compound & space group & system & functional & remark & result & measured \\
\hline
KHg2 (110) surface & Imma & 11.2 Å thick & revPBE & doubtful & N(E) within ~0.2 eV of E_F 0.333 states/eV per atom & - \\
CdI2-type SnSe2 & - & sheet, 5 layers thick & PBE+D3(BJ) & - & CBM depth below vacuum 5.30 eV & SnSe2 (P-3m1): electron affinity = 5.18 eV (n-type) \\
ordered W0.75Mo0.25Se1.5Te0.5 & P3m1 & - & rev-vdW-DF2 & - & lattice parameter a 3.360 Å; lattice parameter c 26.64 Å & - \\
WMoS4 & C2/m & sheet, 3 layers & HSE06@PBE & - & calculated band gap 1.55 eV & WMoS4 (alloy, P63/mmc): optical gap = 1.87 eV (1 layer, reflectance contrast at room temperature) \\
Pt2Y & Fd-3m & neutral N interstitial, 24-atom cell, Y-rich & DFT (LDA) & - & energy of formation 0.67 eV & - \\
PdPt3Ge2Si2 & Pm & - & DFT-PBEsol & - & mean atomic volume 15.5 Å³ per atom & - \\
NbW2S5Se & Cm & - & PBE+D3(BJ) & - & mean atomic volume 18.1 Å³ per atom & - \\
InBAs2 (11-20) surface & R3m & 3.8 Å thick & DFT (LDA) & doubtful: it includes the strain energy of another functional's geometry & specific surface energy 0.37 J/m^2 & - \\